Experimentally, NbAs (I41md) has a volume of 17.39 Å³/atom (diffraction). Within r2SCAN meta-GGA, NbAs (P-6m2) is found to have a volume of 17.6 Å³ per atom.